Computed values

compound  space group  system  method  remark  result  experiment
AgTlS  P$\bar{6}$m2, hexagonal  -  N12-SX  -  calculated band gap E$_g$ 0.40 eV  -
BaLaV$_2$O$_5$  P4/mmm, tetragonal  -  MACE-MPA-0 (machine-learned potential)  -  volume per atom 14.3 Å^3/atom  -
SiO$_2$  P2$_1$/c, monoclinic  +1.5% (100) biaxial strain, out-of-plane dimension fixed  hybrid DFT (HSE06)  -  calculated band gap E$_g$ 7.43 eV  unstrained SiO2 (phase not stated): band gap = 9.0 eV (300 K)
CoNiCuSn$_2$  P3m1, trigonal  +2% (11$\bar{2}$0) biaxial strain, out-of-plane dimension fixed  HISS  -  average DOS within approximately ±0.2 eV of the Fermi level 0.366 states/eV per atom; E$_{strained}$ − E$_{unstrained}$ 11.68 meV atom⁻¹; average in-plane normal stress (+ tensile, − compressive) 5.763 GPa  -
ordered BaS$_{0.5}$Te$_{0.5}$  P4/mmm, tetragonal  -  DFT-PBEsol  -  calculated band gap E$_g$ 1.55 eV  -
orthorhombic WO$_3$  Pbcn, orthorhombic  -  SevenNet-0 (machine-learned potential)  -  volume per atom 14.4 Å^3/atom  WO3 (P21/c): volume = 13.24 Å³/atom (diffraction)
ordered Hf$_{0.25}$Zr$_{0.75}$Br$_2$  R3m, rhombohedral  -  rVV10  -  CBM effective mass 0.60 mₑ  -
hexagonal Gd$_2$O$_2$S  P$\bar{3}$m1, trigonal  -  DFT-PBEsol  -  total magnetic moment per atom 2.80 μ_B/atom  -
Al$_3$InP$_2$Sb$_2$  Cm, monoclinic  -  DFT-PBEsol  -  longitudinal sound velocity v$_l$ (polycrystalline) 5.134 km s⁻¹; polycrystalline transverse sound velocity 2.835 km s⁻¹; elastic-constant Debye temperature T$_D$ 319.2 K  -
LuGa$_2$AlO$_6$  R$\bar{3}$, rhombohedral  -  DFT (r2SCAN)  doubtful  orientationally averaged effective hole mass (harmonic average) 2.252 mₑ  -
NbIrTiAl  F$\bar{4}$3m, cubic  -  PET-OMat-S (machine-learned potential)  not the ground state  volume per atom 15.9 Å^3/atom  -
Sc$_2$Ti$_3$N$_4$  P$\bar{3}$m1, trigonal  -  PET-OMAD-S (machine-learned potential)  doubtful: the cell is unstable against strain in DFT  elastic tensor component C$_{44}$ 95.61 GPa; ν$_H$ 0.249; longitudinal sound velocity v$_l$ (polycrystalline) 8.523 km s⁻¹; polycrystalline transverse sound velocity 4.924 km s⁻¹; elastic-constant Debye temperature T$_D$ 732.2 K  -
wurtz-stannite Ag$_2$CdSiS$_4$  -  -  DD-PBE0  -  calculated direct gap E$_g$,dir 2.356 eV  band gap = 2.56 eV (powder, diffuse reflectance)
AgAlO$_2$  I$\bar{4}$2d, tetragonal  -  DFT-PBEsol  -  relative total energy (P63/mmc phase taken as zero) 142.0 meV atom⁻¹  -
MgHg$_2$Te$_3$  Cmc2$_1$, orthorhombic  -  DFT (r2SCAN)  -  E$_{form}$ -0.47 eV/atom  -
BaCdOS  P6$_3$mc, hexagonal  -  DFT (r2SCAN)  -  CBM effective mass 0.27 mₑ  -